DFT results

GaRhU (#189) by r2SCAN → magnetization M 0.00 μB/atom [experiment: saturation moment per atom 0.3667 μB (hexagonal ZrNiAl-type, single crystal, 2 K, SQUID magnetometry)]
(101)-oriented CuSiZr surface (#62) by r2SCAN → work function 3.46 eV
HoPtSi (#62) by r2SCAN (remark: 4f levels left out) → calculated band gap 0.00 eV
Li₃Mn₂O₁₄P₄ (#1) by r2SCAN+U → shear modulus μ 39 GPa, Young's modulus of elasticity 98 GPa
NbRh (P4/mmm), (101) surface by RPBE (remark: on (101), next to Nb and Rh) → Ea(N₂(g) dissociative adsorption, RPBE) 0.16 eV, DFT-RPBE N₂ dissociation barrier relative to the adsorbed molecule 0.83 eV, RPBE transition-state energy for N₂ dissociation 0.16 eV, DFT-RPBE energy of side-by-side N₂ dissociation products -2.39 eV
(101̄1)-oriented AgSc₂Zn₁₆ surface (#160) by r2SCAN → surface energy per unit area 1.20 J m-2
Cu₂Ga₂STe₃ (#5), substitutional Mo on the Cu site by the study of a defect (r2SCAN+rVV10, against HSE06's band edges) → formation energy of the defect with the Fermi level at mid-gap, under growth conditions that favour it 3.51 eV
C₂HfZr₃ (#164) by a learned potential, on slabs that it relaxed and DFT didn't → weighted surface energy ⟨γ⟩ from the Wulff construction (slabs optimised with an ML potential, not with DFT) 2.15 J m-2, area fraction of the dominant facet family in the Wulff shape (MLIP-relaxed slabs, no DFT relaxation) 43 %, Wulff shape flatness (MLIP-relaxed slabs, no DFT relaxation) 1.284, Wulff shape elongation (MLIP-relaxed slabs, no DFT relaxation) 1, Wulff shape sphericity (MLIP-relaxed slabs, no DFT relaxation) 0.91
CaF₅Ni (#15) by r2SCAN → bulk modulus K 80 GPa
HgMg₅Sc₆ (#65) by r2SCAN+rVV10 → theoretical density 3.63 g/cc, energy above the lowest-energy combination of other phases 16 meV atom⁻¹, E_coh 3.05 eV/atom, DOS at the Fermi level 0.91 per eV per atom
GaSeSi (#166) by r2SCAN+rVV10 → cell volume per atom 23.2 Å³/atom
B-Nb2O5 (C2/c), no spin by r2SCAN → cell volume per atom 12.1 Å³/atom [experiment: Nb2O5 (C2/c): volume 11.91 Å³/atom (diffraction)]
AlBiCd₂O₆ (#14) by r2SCAN → cell volume per atom 11.5 Å³/atom
(102)-oriented NiP₂Ta surface (#62), NM calculation by r2SCAN → surface energy per unit area 1.70 J m-2
Tm5Ni2In4 (Pbam) by r2SCAN → formation energy per atom -0.62 eV/atom
Hf₁₅Ir₁₆La₈Sr (#115) by PBEsol → cell volume per atom 22.1 Å³/atom
TbBi3Se6 (P21/m), interstitial H by the study of a defect (r2SCAN+rVV10, against HSE06's band edges) → formation energy of the defect with the Fermi level at mid-gap, under growth conditions that favour it 1.45 eV, formation energy of H_i⁺ at the VBM 0.76 eV
spinel zinc gallate (#227) by r2SCAN+U, scaled to measurement → Mn²⁺ emission energy (r2SCAN+U) 2.48 eV
(101̄7)-oriented C₃Cr₂Ta₂ surface (#166) by r2SCAN (remark: on (10−17), with the saddle 0.19 eV below the gas) → r2SCAN activation energy for H₂O dissociation from the gas phase 0.00 eV
ν-dysprosium borate, Mg at an interstitial site by the study of a defect (r2SCAN, against HSE06's band edges) → formation energy of the defect with the Fermi level at mid-gap, under growth conditions that favour it 1.39 eV, midgap interstitial formation energy E_form relative to the elemental phase 0.10 eV
Ni₇Sn (#187) by r2SCAN → lowest antisite pair formation energy -0.32 eV
MoPdZr₂ (#123) by r2SCAN → formation energy per atom -0.41 eV/atom
ScHf3N (Pmn21), dilute Ta solute by r2SCAN → Ta solution energy E_sol 0.18 eV, enthalpy of solution of Ta at saturation 0.18 eV, change in supercell volume due to one Ta atom -5.4 Å^3
(101̄0)-oriented Ge₃Ti₃V₂ surface (#193) by r2SCAN → work function 4.88 eV